{"compound": "MgZrZn", "space_group": "P4/nmm", "system": "+3% shear strain between [100] and [001]", "method": "BLYP", "near-Fermi-level density of states (DOS, window half-width ≈ 0.2 eV) [states/eV per atom]": 0.619, "strain-induced change in total energy [meV atom⁻¹]": 2.436, "shearing stress (τ) [GPa]": 1.256}
{"compound": "orthorhombic PtCuRuTa", "space_group": "Pmmm", "method": "DFT-LDA", "calculated band-gap energy [eV]": 0.00}
{"compound": "monoclinic HgPb2S2Cl2", "space_group": "C2/m", "system": "+3% equibiaxial strain in (001)", "method": "HSE06 hybrid DFT", "calculated band-gap energy [eV]": 2.95}
{"compound": "cubic vanadium", "space_group": "Im-3m", "system": "+0.75% [111] uniaxial strain", "method": "DFT-LDA", "mean atomic volume [A^3/atom]": 12.6, "observed": "unstrained V (Im-3m): volume 13.86 Å³/atom (diffraction)"}
{"compound": "orthorhombic WAlN3", "space_group": "Pmc2_1", "method": "HSE06 hybrid DFT", "calculated band-gap energy [eV]": 2.04}
{"compound": "trigonal Sn2TiGa3N2", "space_group": "P3m1", "method": "r2SCAN meta-GGA", "formation energy [eV atom⁻¹]": -0.19}
{"compound": "monoclinic Cu2NiIr", "space_group": "C2/m", "method": "r2SCAN meta-GGA", "mean atomic volume [A^3/atom]": 12.0}
{"compound": "cubic RhRuZrMg", "space_group": "F-43m", "method": "DFT (PBEsol)", "mean atomic volume [A^3/atom]": 15.8}
{"compound": "orthorhombic MgHg3S2Se2", "space_group": "Cmm2", "method": "DFT (PBEsol)", "formation energy [eV atom⁻¹]": -0.49}
{"compound": "orthorhombic NiFe3", "space_group": "Immm", "method": "SOGGA", "calculated band-gap energy [eV]": 0.00}
{"compound": "tetragonal Pd5MnMg4", "space_group": "P4/mmm", "method": "r2SCAN meta-GGA", "remark": "not the ground state", "spin polarization around the Fermi energy [%]": -5.82, "largest local magnetic moment (spin contribution) [Bohr magnetons]": 4.248}
{"compound": "Zr2MoSi2", "space_group": "P4/mbm", "method": "PET-OMAD-S (machine-learned potential)", "mean atomic volume [A^3/atom]": 16.7}
{"compound": "Cs4Au2PAs", "space_group": "Amm2", "method": "TM", "formation energy [eV atom⁻¹]": -0.46}
{"compound": "trigonal AlGa7Te2Se6", "space_group": "P3m1", "method": "r2SCAN+D3(BJ)", "mean atomic volume [A^3/atom]": 25.9}
{"compound": "orthorhombic In2AlGa3Hg2", "space_group": "Immm", "method": "r2SCAN meta-GGA", "remark": "doubtful", "mean distance to the closest neighbouring atom [Å]": 2.927}
{"compound": "cubic tungsten", "space_group": "Fd-3m", "method": "MN12-SX", "calculated band-gap energy [eV]": 0.00, "observed": "W (phase not stated): band gap 0 eV (a metal, no gap)"}
{"compound": "Nb6FeSb2", "space_group": "P-62m", "system": "on the lattice of Zr6FeSb2", "method": "HISS", "calculated band-gap energy [eV]": 0.00}
{"compound": "rhombohedral NiV2HfSi2", "space_group": "R-3m", "method": "SevenNet-l3i5 (machine-learned potential)", "remark": "doubtful: it relaxed to a cell whose proportions differ from the given one's by over 8%; without LO-TO splitting", "top zone-centre optical mode [cm-1]": 417}
{"compound": "MgNiAg4Si2S8", "space_group": "Amm2", "method": "DFT (PBEsol)", "magnetic moment per atom [μ_B/atom]": 0.10}
{"compound": "tetragonal AlAg6Co", "space_group": "P4/mmm", "system": "+0.75% equibiaxial strain in (001)", "method": "r2SCAN meta-GGA", "magnetic moment per atom [μ_B/atom]": 0.00}
{"compound": "tetragonal InCo2Nb2", "space_group": "P4/mbm", "system": "+1.5% [100] uniaxial strain", "method": "r2SCAN meta-GGA", "mean atomic volume [A^3/atom]": 15.2}
{"compound": "orthorhombic nitrous oxide", "space_group": "Pnma", "system": "under 4 GPa", "method": "r2SCAN+D3(BJ)", "remark": "doubtful", "directionally averaged hole effective mass (harmonic mean) [m_0]": 3.099}
{"compound": "orthorhombic CdRh2Nd", "space_group": "Pmma", "method": "DFT (PBEsol)", "near-Fermi-level density of states (DOS, window half-width ≈ 0.2 eV) [states/eV per atom]": 0.944}
{"compound": "Ruddlesden–Popper Cd2K3F7", "method": "GW (G₀W₀@HSE06)", "strong-absorption edge at α = 10 × 10⁴ cm⁻¹ [eV]": 9.478, "optical reflectance for 589 nm light [%]": 2.373, "index of refraction n for 589 nm light": 1.364, "Im(ñ) at 589 nm": 0.000, "index of refraction n for 193 nm light": 1.422, "Im(ñ) at 193 nm": 0.000}
{"compound": "tetragonal Al2Mo2Ti", "space_group": "P4/mbm", "method": "HSE06 hybrid DFT", "incompressibility [GPa]": 184}
{"compound": "rhombohedral Zn4Cd2MgTe7", "space_group": "R3m", "system": "+1.5% equibiaxial strain in (0001)", "method": "r2SCAN meta-GGA", "electron band mass [m_0]": 0.11}
{"compound": "Pt2ZnGe2", "space_group": "P-3m1", "system": "at 2 GPa", "method": "HSE06 hybrid DFT", "calculated band-gap energy [eV]": 0.00}
{"compound": "tetragonal PtMnLaGe2", "space_group": "I-4m2", "method": "HSE06 hybrid DFT", "near-Fermi-level density of states (DOS, window half-width ≈ 0.4 eV) [states/eV per atom]": 0.265, "largest local magnetic moment (spin contribution) [Bohr magnetons]": 4.154}
{"compound": "monoclinic ZrHfB", "space_group": "P2/m", "method": "DFT (PBEsol)", "formation energy [eV atom⁻¹]": -0.52}
{"compound": "Bi2Te3-type indium(III) telluride", "space_group": "R-3m", "method": "r2SCAN+D3(BJ)", "density ρ [g/cm^3]": 6.595, "mean distance to the closest neighbouring atom [Å]": 2.931, "unit-cell edge length a [Å]": 4.268, "unit-cell edge length c [Å]": 29.33, "shortest In nearest-neighbor distance [Å]": 2.878, "observed": "a = 4.27, c = 29.65 Å (tetradymite type, high-pressure phase); In2Te3 (α, F-43m): density 5.79 g/cm³ (300 K)"}
{"compound": "monoclinic AgSeO2F", "space_group": "P2_1/m", "method": "DFT (PBEsol)", "formation energy [eV atom⁻¹]": -0.83}
{"compound": "monoclinic GaAlFe4La4", "space_group": "C2", "method": "r2SCAN meta-GGA", "near-Fermi-level density of states (DOS, window half-width ≈ 0.2 eV) [states/eV per atom]": 0.842, "spin polarization around the Fermi energy [%]": -31.13, "largest local magnetic moment (spin contribution) [Bohr magnetons]": 2.568}